Calculated properties

With r2SCAN+rVV10, we obtain for InSe3 in P1 a calculated max. energy gap near EF of 0.904 eV and a calculated energy gap between occupied and unoccupied states of 0.904 eV.

Calculations on the V_Hg⁰ defect in a sheet of HgI2 (24-site supercell) with HSE06 yield a calculated max. energy gap near EF of 2.381 eV and a calculated energy gap between occupied and unoccupied states of 2.381 eV.

With HSE06, we obtain for the P_Si defect in Ca3SiO in Imma (site fraction 1/8) a calculated max. energy gap near EF of 0.646 eV and a calculated energy gap between occupied and unoccupied states of 0.000 eV. As measured, undoped Ca3SiO (Imma) has a band gap of 0.87 eV (powder, diffuse reflectance).

With HSE12, we obtain for ordered Sn0.8Ge0.2S0.9Se0.1 in P1 (remark: doubtful: the k-points may have missed a band edge, or a crossing of bands) a calculated max. energy gap near EF of 0.267 eV and a calculated energy gap between occupied and unoccupied states of 0.267 eV.